Mg2NbRh4In (P4/mmm), Au substituting for Rh, 1 in 16
functional: r2SCAN
a: 4.395 Å
c lattice constant: 6.449 Å
⟨dNN⟩ (dopant site, 14-fold coordination): 2.930 Å
change in average atomic volume: 1.125 %

InAl₃As₃Sb (R3m)
functional: r2SCAN
a: 4.179 Å
c lattice constant: 41.01 Å

BaZnCl₄ (Pbcn)
functional: HSE06
a: 6.541 Å
unit cell dimension b: 15.45 Å
c lattice constant: 6.925 Å
D_calc: 3.269 g/cm^3
mean nearest-neighbor separation: 2.437 Å
minimum atomic pair distance r_min: 2.281 Å
measured: a = 6.49, b = 15.374, c = 6.824 Å (diffraction, on the paper's own axes)

RhPd₄Zn₅ (P4/mmm), Cd-for-Zn substitution (site 1 of 3), 1 in every 20 substituted
functional: r2SCAN
a: 3.059 Å
c lattice constant: 14.89 Å
⟨dNN⟩ (dopant site, 8-fold coordination): 2.707 Å
change in average atomic volume: 1.165 %

ZrTiS4 (P2/m)
functional: HSE06+D3
a: 5.903 Å
unit cell dimension b: 3.529 Å
c lattice constant: 6.116 Å
D_calc: 3.484 g/cm^3
mean nearest-neighbor separation: 2.447 Å
angle between the a and c axes of the conventional cell: 90.09 degrees

CaIrO3-type NaCoF₃, Cl-for-F substitution (site 1 of 2), 1 in every 18 substituted
functional: HSE06
a: 3.084 Å
unit cell dimension b: 10.24 Å
c lattice constant: 7.744 Å
⟨dNN⟩ (dopant site, 2-fold coordination): 2.295 Å

C15 ScIr2 (Fd-3m), Lu substituting for Sc, 1 in 8
functional: r2SCAN
a: 7.387 Å
⟨dNN⟩ (dopant site, 16-fold coordination): 3.116 Å
change in average atomic volume: 0.563 %

wurtzite CdS, Re-for-Cd substitution, 1 in every 18 substituted
functional: r2SCAN
a: 4.154 Å
c lattice constant: 6.751 Å
⟨dNN⟩ (dopant site, 4-fold coordination): 2.291 Å
change in average atomic volume: -0.683 %

Sr₂PtCd₃Al₄ (P4̄m2)
functional: r2SCAN
remark: doubtful: the k-mesh, or the interpolation on it, may be too coarse
a: 4.523 Å
c lattice constant: 11.19 Å

LaAuSb (P6₃/mmc), Cd-for-Sb substitution, 1 in every 12 substituted
functional: r2SCAN
a: 4.692 Å
c lattice constant: 17.03 Å
⟨dNN⟩ (dopant site, 3-fold coordination): 2.702 Å
change in average atomic volume: -0.309 %

PuSi (Pnma), Ge-for-Si substitution, 6.25% Ge-doped
functional: PBEsol
a: 7.847 Å
unit cell dimension b: 3.815 Å
c lattice constant: 5.620 Å
⟨dNN⟩ (dopant site, 2-fold coordination): 2.472 Å
change in average atomic volume: 0.521 %

double perovskite La₂NiRuO₆, Fe-for-Ni substitution, 1 in every 4 substituted
functional: r2SCAN
a: 5.542 Å
unit cell dimension b: 5.621 Å
c lattice constant: 9.636 Å
⟨dNN⟩ (dopant site, 6-fold coordination): 2.018 Å
change in average atomic volume: 0.071 %

AuAg₅Zn₆ (Cmmm)
functional: r2SCAN
remark: doubtful: the k-mesh, or the interpolation on it, may be too coarse
a: 4.297 Å
unit cell dimension b: 12.90 Å
c lattice constant: 6.721 Å

Zn3MoN4 (Pmn21), As substituting for N (site 2 of 3), 1 in 16
functional: HSE06
a: 6.604 Å
unit cell dimension b: 5.680 Å
c lattice constant: 5.406 Å
⟨dNN⟩ (dopant site, 4-fold coordination): 2.351 Å
change in average atomic volume: 3.966 %

Sc₄Pd₂NiZn (R3̄m)
functional: r2SCAN
a: 4.629 Å
c lattice constant: 22.62 Å

KNaRu₂O₆ (C2/c), Ba-for-K substitution, 1 in every 4 substituted
functional: HSE06
remark: not the ground state
a: 8.031 Å
unit cell dimension b: 13.64 Å
c lattice constant: 7.039 Å
⟨dNN⟩ (dopant site, 6-fold coordination): 2.692 Å
change in average atomic volume: -0.868 %

Mg₇Sn (I4/mmm)
functional: r2SCAN
a: 4.470 Å
c lattice constant: 18.02 Å
D_calc: 2.664 g/cm^3
mean nearest-neighbor separation: 3.157 Å
minimum atomic pair distance r_min: 3.155 Å

TiTaAl₄ (I4̄m2), Ga-for-Al substitution (next to 8 Al and 4 Ti), 1 in every 16 substituted
functional: r2SCAN
a: 3.946 Å
c lattice constant: 24.31 Å
⟨dNN⟩ (dopant site, 12-fold coordination): 2.796 Å
change in average atomic volume: -0.112 %

Ag₅InSn₂ (I4/mmm)
functional: r2SCAN
a: 6.104 Å
c lattice constant: 8.541 Å

HfTaW2Si2 (Fmm2)
functional: r2SCAN
a: 5.057 Å
unit cell dimension b: 8.725 Å
c lattice constant: 8.492 Å

Ti₂Co₃Si (P6₃/mmc), Mn-for-Ti substitution, 1 in every 12 substituted
functional: r2SCAN
a: 4.782 Å
c lattice constant: 7.300 Å
⟨dNN⟩ (dopant site, 16-fold coordination): 2.757 Å
change in average atomic volume: -0.021 %

HfZr4CN4 (Imm2)
functional: r2SCAN
a: 3.253 Å
unit cell dimension b: 4.596 Å
c lattice constant: 16.28 Å
D_calc: 8.340 g/cm^3
mean nearest-neighbor separation: 2.279 Å
minimum atomic pair distance r_min: 2.254 Å

orthorhombic MnAl₆, Si-for-Al substitution (site 2 of 3), 8.33% Si-doped
functional: r2SCAN
a: 7.433 Å
unit cell dimension b: 6.340 Å
c lattice constant: 8.752 Å
⟨dNN⟩ (dopant site, 11-fold coordination): 2.722 Å
change in average atomic volume: -1.485 %

CsMo3Te3 (P63/m)
functional: r2SCAN
a: 10.34 Å
c lattice constant: 4.608 Å
D_calc: 6.259 g/cm^3
mean nearest-neighbor separation: 2.903 Å
minimum atomic pair distance r_min: 2.638 Å
measured: a = 10.08, c = 4.6 Å